When MnNiRhSi in F$\bar{4}$3m is calculated with GGA-PBEsol, the net moment is 1.02 μB/atom. When L12-ordered Fe$_{3}$Pt is calculated with r²SCAN, the net moment is 2.27 μB/atom. Experimentally, Fe3Pt (Pm-3m) has a saturation moment per atom of 2.24 μB (Cu3Au type, 0 K, ordered state). We ran WC on CoCu2 in P-3m1 and found that its net moment is 0.48 μB/atom. We ran LDA on ordered Hf$_{0.5}$Ti$_{0.5}$NbO$_{4}$ in Cmm2 (+4.5% biaxial strain in the (010) plane, other dimensions held) and found that its net moment is 0.15 μB/atom. When rhombohedral F$_{3}$Fe (+3.38% shear strain between [11-20] and [1-100]) is calculated with r²SCAN, the net moment is 0.00 μB/atom. We ran AM05 on FeLaS$_{3}$ in Pm$\bar{3}$m and found that its net moment is 0.53 μB/atom. When KCr4F13 in I-4 is calculated with r²SCAN, the net moment is 0.00 μB/atom. We ran LDA on AgCr$_{3}$N in P$\bar{4}$m2 and found that its net moment is 0.00 μB/atom. When CoMnNi$_{2}$ in Pmmm is calculated with GGA-PBEsol (remark: not the ground state), the net moment is 1.35 μB/atom. When Fe$_{2}$SnV in I4/mmm (+1.5% biaxial strain in the (100) plane) is calculated with GGA-PBE, the net moment is 0.00 μB/atom. When tetrataenite (FeNi) is calculated with PW91, the net moment is 1.64 μB/atom. Experiment gives FeNi (alloy, Fm-3m) a saturation moment per atom of 1.64 μB (magnetic induction). When LiV2O4 in Fd-3m (-4.5% uniaxial strain along [001], other dimensions held) is calculated with GGA-PBEsol, the net moment is 0.33 μB/atom.